| Crystal | Symmetry | observed | Method | ΔHf [eV per atom] |
|---|---|---|---|---|
| MoGa2O6 | P2/c | - | r²SCAN+rVV10 | -2.09 |
| trigonal Bi2Ge2Te5 | - | formation enthalpy -210 kJ/mol (powder, 298 K, EMF of concentration cells) | rev-vdW-DF2 | -0.16 |
| ZnSiO2 | P-3 | - | r2SCAN | -2.23 |
| CaInO5As | P-1 | - | r²SCAN+U+rVV10 | -2.18 |